When monoclinic Br3ClSe4V4 in Cm, #8 is calculated with HSE06+D3(BJ), the magnetization M is 0.67 μ_B/atom. When rhombohedral InS2Y in R3m, #160 is calculated with PBEsol, the electron effective mass is 0.39 mₑ. We ran PBEsol on monoclinic Li2NaO6Ta3 in Cm, #8 and found that its V/N is 10.1 Å³/atom. When orthorhombic Au6Hg2Pt3Zn in Cmm2, #35 ((100)-plane biaxial strain: -1%) is calculated with r2SCAN (remark: doubtful), the energy difference ΔE with respect to the unstrained lattice is 1.247 meV per atom. We ran mBEEF on tetragonal Cl4CuNa3 in I-42m, #121 and found that its electron effective mass is 0.46 mₑ. When BaSrTa4O12 in P2/m is calculated with SOGGA (remark: doubtful), the direction-averaged hole mass mh (harmonic mean) is 1.688 mₑ. We ran SCAN+rVV10 on monoclinic HfPt2S2Se4 in C2/m, #12 (remark: doubtful) and found that its electron effective mass is 0.72 mₑ. We ran PBEsol on tetragonal BCNi4 in P4/mmm, #123 and found that its B0 is 271 GPa. We ran r2SCAN+D4 on tetragonal CuLa2LiO2Te2 in P-4m2, #115 and found that its direction-averaged hole mass mh (harmonic mean) is 0.522 mₑ. When rhombohedral S3SeTeZn5 in R3m, #160 ((10-10) biaxial strain, ε∥ = +3%, ε⊥ = 0) is calculated with PET-OMat-S (machine-learned potential) (remark: without LO-TO splitting), the highest Γ-point phonon frequency is 292 cm⁻¹. When Li2YSbTe2Se2 in P2/m is calculated with PBEsol, the direction-averaged hole mass mh (harmonic mean) is 0.240 mₑ, the polycrystalline shear modulus in the Voigt-Reuss-Hill approximation is 23.06 GPa, the Hill-averaged Young's modulus is 57.53 GPa, the frequency of the highest optical mode at Γ in the computed cell is 308.0 cm⁻¹, the Poisson's ratio (Hill) is 0.247 and the aggregate compressional wave velocity VP is 3.616 km/s. When monoclinic Co2Fe3Pd in P2/m, #10 is calculated with r2SCAN (remark: doubtful: it relaxed to a cell whose proportions differ from the given one's by over 8%), the magnetization M is 2.21 μ_B/atom. When tetragonal lead(II) titanate (+2% uniaxial deformation along [100]) is calculated with PET-OMAD-S (machine-learned potential), the V/N is 12.6 Å³/atom. Experimentally, unstrained PbTiO3 (P4mm) has a volume of 12.62 Å³/atom (298 K, diffraction). We ran rev-vdW-DF2 on cubic LiNiScSi in F-43m, #216 and found that its V/N is 13.1 Å³/atom. When cubic CdNi4Sc in F-43m, #216 is calculated with HSE06, the computed band-gap energy is 0.00 eV. When chalcopyrite silver gallium disulfide in I-42d, #122 (+0.75% uniaxial deformation along [001]) is calculated with N12, the minimum optical phonon frequency ω_min at the Γ point (imaginary modes negative) is 42.59 cm⁻¹, the ⟨ε∞⟩ is 6.356 and the directionally averaged long-wavelength refractive index is 2.521. Experiment gives unstrained AgGaS2 (chalcopyrite, I-42d) an electronic permittivity of 5.7 and a refractive index of 2.4.